| Compound | Symmetry | System | Theory | Remark | Result | expt. |
|---|---|---|---|---|---|---|
| Y2Au2Zn3 | C2/m | - | HSE06 | - | N(E) within ~0.4 eV of E_F 0.443 states/eV per atom | - |
| G-phase Ti6Ni7Al16 | - | substitutional Ge on the Al site (12-fold site), 1/16 substitution | r2SCAN | - | N(E) within ~0.4 eV of E_F 0.375 states/eV per atom | - |
| Ti3AuC | Pm-3m | substitutional O on the C site, 1/8 substitution | HSE06 | - | N(E) within ~0.4 eV of E_F 0.358 states/eV per atom | - |
| YMnPt6 | P4/mmm | - | HSE12 | - | N(E) within ~0.4 eV of E_F 0.397 states/eV per atom; spin polarization near the Fermi level -10.84 %; maximum atom-resolved spin moment 4.451 μB | - |
| MnGe | P213 | - | r2SCAN | - | N(E) within ~0.4 eV of E_F 0.520 states/eV per atom; spin polarization near the Fermi level -18.05 %; maximum atom-resolved spin moment 2.860 μB | ordered moment 1.83 μB (B20 cubic, for Mn, 10 K, neutron powder diffraction) |
| A15 Nb3Pt | - | - | HSE06 | - | N(E) within ~0.4 eV of E_F 0.862 states/eV per atom | - |
| Co2Si | Pnma | Au substituting for Co (site 2 of 2), 1 in 16 | PBEsol | - | N(E) within ~0.4 eV of E_F 0.921 states/eV per atom; spin polarization near the Fermi level -10.22 %; net μ_spin per cell 4.68 μB; maximum atom-resolved spin moment 0.473 μB | - |
| Ni6AuZn5 | P2/m | - | HSE06 | - | N(E) within ~0.4 eV of E_F 0.248 states/eV per atom | - |
| La2MnPt9 | P4/mmm | - | r2SCAN | - | N(E) within ~0.4 eV of E_F 0.631 states/eV per atom; spin polarization near the Fermi level 4.89 %; maximum atom-resolved spin moment 4.145 μB | - |
| YbCuBi | Cmc21 | - | r2SCAN | doubtful | N(E) within ~0.4 eV of E_F 3.184 states/eV per atom | - |
| LaIrSb | P31m | neutral Sb monovacancy, 27-atom supercell | HSE06 | - | N(E) within ~0.4 eV of E_F 0.265 states/eV per atom | - |
| NbPt3 | P21/m | substitutional Mn on the Pt site (site 1 of 4), 8.33% Mn doping | r2SCAN+rVV10 | - | N(E) within ~0.4 eV of E_F 0.480 states/eV per atom; spin polarization near the Fermi level -14.53 %; net μ_spin per cell 3.355 μB; maximum atom-resolved spin moment 3.844 μB | - |
| Pd8Al2Sb | C2/m | - | HSE06 | - | N(E) within ~0.4 eV of E_F 0.310 states/eV per atom | - |
| Sc2Rh5GaB2 | P4/mbm | - | MS-B86bl | - | N(E) within ~0.4 eV of E_F 0.281 states/eV per atom | - |
| SrMo6PS7 | P1 | closely spaced dopants | r2SCAN | doubtful: the cells may differ in a second way, such as a distortion that only some of them made, so their differences needn't come from the stated change | N(E) within ~0.4 eV of E_F 0.378 states/eV per atom; binding energy E_b of the defect pair (negative for attraction) -0.950 eV | - |
| YPt6Ga | P4/mmm | - | TM | - | N(E) within ~0.4 eV of E_F 0.594 states/eV per atom | - |
| TaVB3 | Cmcm | - | MS-PBEl | - | N(E) within ~0.4 eV of E_F 0.311 states/eV per atom | - |
| MgRu6As4 | P-6m2 | Fe substituting for Ru (4-fold site), 1 in 18 | PBEsol | - | N(E) within ~0.4 eV of E_F 0.693 states/eV per atom | - |
| Ti6CuGa2 | P-62m | neutral Ga monovacancy, 27-atom supercell | PBEsol | - | N(E) within ~0.4 eV of E_F 1.424 states/eV per atom | - |
| Au7Zn | Fm-3m | substitutional Hg on the Zn site, 1/4 substitution | r2SCAN | - | N(E) within ~0.4 eV of E_F 0.297 states/eV per atom | - |
| Y6SbP2S3 | P-1 | Cl substituting for S (site 2 of 2), 1 in 9 | HSE06 | - | N(E) within ~0.4 eV of E_F 0.280 states/eV per atom | - |
| Pd5Se8 | I-4m2 | neutral Se monovacancy (3-fold site), 26-atom supercell | LDA | - | N(E) within ~0.4 eV of E_F 0.471 states/eV per atom | - |
| ZnSn2 | Fm-3m | neutral interstitial H, 24-atom supercell | HSE06 | doubtful | N(E) within ~0.4 eV of E_F 0.331 states/eV per atom | - |
| WC-type MoP | - | - | r2SCAN | - | N(E) within ~0.4 eV of E_F 0.382 states/eV per atom | - |